Calculated properties

According to PBEsol, CdIn2SiAs4 (space group I-42m) has an elastic constant C44 of 39.27 GPa, a Poisson's ratio (Hill average) of 0.294, a longitudinal speed of sound in a polycrystal of 4.303 km/s, a transverse speed of sound in a polycrystal of 2.323 km/s and an elastic Debye temperature of 261.1 K. According to LDA, Pb4CdSTe4 (space group R-3m) ((0001) biaxial strain, ε_∥ = +1.6%, ε_⊥ = 0) has a computed smallest direct gap of 0.580 eV. At the BLYP level, chalcopyrite GaAlN2 (remark: doubtful: it includes the strain energy of another functional's geometry) shows an energy relative to the P-4m2 structure of -2.91 meV/atom. At the PBEsol level, Li2TiN2 (space group P-3m1) (+2.4% [1-100] uniaxial strain, lateral dimensions fixed) (remark: doubtful: two programs disagree under PBEsol) shows a static dielectric constant of 304. According to HISS, Al5P3AsSb (space group R3m) has a volume of 22 Å³/atom. At the r²SCAN+D3(BJ) level, Sr2GeI6 (space group R-3m) shows a volume of 42 Å³/atom. According to HSE12s, YZrZnCd (space group I4/mmm) has a density of states within about 0.2 eV of the Fermi level of 0.683 states/eV per atom. According to revPBE0+SOC, Ga2PSb (space group R3m) ((0001) biaxial strain, ε_∥ = +2.4%, ε_⊥ = 0) has a computed band gap of 0.5 eV. At the PBEsol level, Hf4SbAs3Bi4 (space group I4mm) shows a computed band gap of 0.0 eV. According to SCAN, Ca6ZrS8 (space group Fm-3m) has a volume of 24 Å³/atom. At the HSE06 level, B6Sb5P (space group P31m) (remark: doubtful: it includes the strain energy of another functional's geometry) shows a formation energy of 0.2 eV/atom. At the MACE-MPA-0 (machine-learned potential) level, Ga3AlSb2As2 (space group Amm2) shows a formation energy of -0.3 eV/atom. When unstrained AlN (P63mc) is measured, the volume is 10.43 Å³/atom (diffraction). According to PBEsol, wurtzite AlN (space group P63mc) (-0.5% uniaxial strain along [0001]) has a volume of 10 Å³/atom. At the optPBE-vdW level, CsCl-type RhAl ((111) in-plane biaxial strain of +1%) shows a density of states within about 0.2 eV of the Fermi level of 0.354 states/eV per atom, a mean Fermi velocity of 4.862 10⁵ m/s, an energy relative to the unstrained cell of 2.706 meV/atom and a mean in-plane stress, positive in tension of 3.394 GPa. According to HSE06, PdAuCuSn (space group P-1) has a density of states within about 0.4 eV of the Fermi level of 0.306 states/eV per atom. At the GFN1-xTB (tight binding) level, TiMoS4 (space group R3m) (remark: doubtful: it relaxed to a cell whose proportions differ from the given one's by over 8%; without LO-TO splitting) shows a highest zone-center phonon of 394 cm-1.